DFT results

## CdCoO2 (P4/mmm)
RPBE results
remark: not the ground state
calculated band gap E_g: 0.00 eV

## monoclinic ordered Ge0.25Si0.75 (P2/m)
r²SCAN results
calculated band gap E_g: 0.67 eV

## monoclinic As1 Li1 Se2 (C2/m), relaxed from P-1
HSE06 results
calculated band gap E_g: 0.24 eV
expt.: As1 Li1 Se2 (Cc): band gap = 1.06 eV (powder)

## NbC (Fm-3m), on the lattice of ZrC
PBE results
calculated band gap E_g: 0.00 eV
expt.: unstrained NbC (Fm-3m): band gap = 0 eV (a metal, no gap)

## La2In (P63/mmc), +1% biaxial strain in the (0001) plane
PBEsol results
calculated band gap E_g: 0.00 eV

## orthorhombic ordered W0.75Mo0.25S2 (Imm2), uniaxially strained by -2% along [100]
optB88-vdW results
calculated band gap E_g: 1.00 eV
expt.: W0.75Mo0.25S2 (alloy, P63/mmc): band gap = 2.27 eV (1 layer, 300 K, scanning tunnelling spectroscopy)

## body-centered cubic molybdenum, under uniaxial strain of +2.4% in the [111] direction, other dimensions fixed
PW91 results
calculated band gap E_g: 0.00 eV
expt.: unstrained Mo (Im-3m): band gap = 0 eV (a metal, no gap)

## WSeTe, sheet
HSE06@PBE results
calculated band gap E_g: 1.86 eV

## B8 iron(II) oxide (P6_3/mmc), uniaxially strained by +4.5% along [11-20]
PBEsol results
calculated band gap E_g: 0.00 eV

## rock-salt SnTe (Fm-3m), +2% biaxial strain in the (001) plane, other dimensions held
LAK results
calculated band gap E_g: 0.44 eV
expt.: unstrained SnTe (Fm-3m): band gap = 0.18 eV

## InGa3Se4 (P3m1), +2.4% uniaxial strain along [11-20], other dimensions held
revPBE+D3(BJ) results
calculated band gap E_g: 0.35 eV

## monoclinic Al1 Cu2 O4 Sc1 (C2/m), in the Cu2InAlO4 lattice
LDA results
calculated band gap E_g: 1.85 eV